[PBEsol] vanadium disilicide (VSi2) (I4/mmm, no. 139): N(E) within ~0.2 eV of E_F = 0.410 states/eV per atom, mean Fermi velocity ⟨v_F⟩ = 4.970 10⁵ m/s
[r2SCAN] KAgO (I4/mmm, no. 139): atomic volume = 22.0 Å^3/atom [measured: volume = 22.40 Å³/atom (diffraction)]
[PBEsol] K2MnF4 (I4/mmm), -0.75% uniaxial strain along [110]: atomic volume = 16.3 Å^3/atom
[PBE0@PBE] ordered InGa0.5Al0.5S3 (R3, no. 146): calculated energy gap = 2.24 eV
[r2SCAN+rVV10] Hf3S4Se2 (P-3m1), P-3m1 order with 33% unlike pairs (remark: doubtful: it includes the strain energy of another functional's geometry): formation energy = -1.77 eV/atom
[PBEsol] B1 indium nitride: mass density = 8.523 g/cm^3, mean distance to the closest neighbouring atom = 2.324 angstrom, unit-cell edge length a = 4.648 angstrom, average distance from the N site to its 8 nearest neighbors = 2.565 angstrom [measured: InN (hexagonal, P63mc): density = 6.88 g/cm³ (298 K)]
[r2SCAN] Ta2MoGa (Fm-3m), on the lattice of Ta2MoLi: total density of states (TDOS) at E_F = 1.208 states/eV per atom, mean Fermi velocity ⟨v_F⟩ = 3.003 10⁵ m/s
[PBEsol] Cd5HgSe6 (P-3m1, no. 164), at a pressure of 2 GPa: unit-cell edge length a = 3.940 angstrom, cell parameter along the c axis = 19.43 angstrom, mass density = 7.861 g/cm^3, mean distance to the closest neighbouring atom = 2.788 angstrom, shortest bond length from Se to its first coordination sphere = 2.782 angstrom, longest Se–X distance (X = first-shell neighbor) = 2.822 angstrom
[HSE06@PBE] ordered Sn0.5Si0.5O2 (Cmmm, no. 65), (001) biaxial strain, ε = -2%: calculated energy gap = 4.40 eV
[LDA] cubic STO (Pm-3m, no. 221), uniaxial strain ∥ [001]: -3%, transverse dimensions constant: elastic strain energy = 13.99 meV atom⁻¹, σ (uniaxial, tension positive) = -13.47 GPa
[PBEsol] InAlO3 (R32) (remark: doubtful): orientationally averaged effective hole mass (harmonic average) = 1.711 m_e
[BKS (force field)] α-quartz silica, (0001) biaxial strain, ε = -1%: lowest optical-branch frequency at the BZ center (negative for an imaginary mode) = 174.2 cm^-1
[PBE] CrPtS4 (P2/m, no. 10), [001] axis strained uniaxially by +1.5%: N(E) within ~0.2 eV of E_F = 0.418 states/eV per atom, degree of spin polarisation around E_F = 31.57 %, largest on-site spin moment = 2.939 Bohr magnetons
[LDA] Ba2HfReO6 (P4/mmm), +3.38% shear strain between [110] and [001]: N(E) within ~0.2 eV of E_F = 0.238 states/eV per atom, elastic strain energy = 4.164 meV atom⁻¹, σ_shear = 2.970 GPa
[HSE06@PBE] molybdenum diselenide (MoSe2), free-standing 2D crystal, +0.5% in-plane biaxial strain: calculated energy gap = 1.87 eV
[PBEsol+SOC] LiTaS3 (R3c) (remark: doubtful: it includes the strain energy of another functional's geometry): formation energy = -0.98 eV/atom
[r2SCAN] ScGaGeSiO7 (P1, no. 1), (001) biaxial strain, ε = -1%: longest Ga–X distance (X = first-shell neighbor) = 2.026 angstrom, out-of-plane strain normal to (001) = 0.820 %
[r2SCAN] Ca2SnZrO6 (Fm-3m, no. 225): calculated energy gap = 4.55 eV
[PBE] PbZrO3 (I4/m), on the lattice of PbTiO3: conduction-band effective mass = 0.34 m_e
[PBEsol] ordered In0.5Al0.5P (P3m1, no. 156), [1-100] axis strained uniaxially by +1%: unit-cell edge length a = 4.036 angstrom, cell parameter along the c axis = 19.64 angstrom, mass density = 3.688 g/cm^3, mean distance to the closest neighbouring atom = 2.428 angstrom, shortest bond length from In to its first coordination sphere = 2.499 angstrom, longest In–X distance (X = first-shell neighbor) = 2.547 angstrom
[PBEsol] Pt6Ge2Si (P-6, no. 174): N(E) within ~0.2 eV of E_F = 0.200 states/eV per atom
[PET-OMat-S (machine-learned potential)] Co3Ir2Si10 (R-3m), -1.6% biaxial strain in the (010) plane: atomic volume = 13.8 Å^3/atom
[PET-OMAD-S (machine-learned potential)] rock-salt PbSe (Fm-3m): Voigt–Reuss–Hill shear modulus = 21.55 GPa, Young's modulus (Voigt–Reuss–Hill average) = 56.17 GPa, elastic constant C11 = 123.2 GPa, elastic constant C12 = 9.83 GPa, elastic constant C44 = 9.74 GPa, Poisson's ratio (Hill) = 0.303 [measured: shear modulus = 25.3 GPa (300 K, ultrasonic pulse-echo), Young's modulus = 64.3 GPa (polycrystal, resonant ultrasound spectroscopy), C11 = 123.7 GPa (rock salt, 298 K), C12 = 19 GPa (300 K), C44 = 15.91 GPa (298 K), Poisson's ratio = 0.29 (rock salt, ultrasonic sound velocity)]
[LDA] magnesium selenide (MgSe) (R3m, no. 160): formation energy = -1.24 eV/atom [measured: MgSe (rocksalt, Fm-3m): formation enthalpy = -272.3 kJ/mol (298 K)]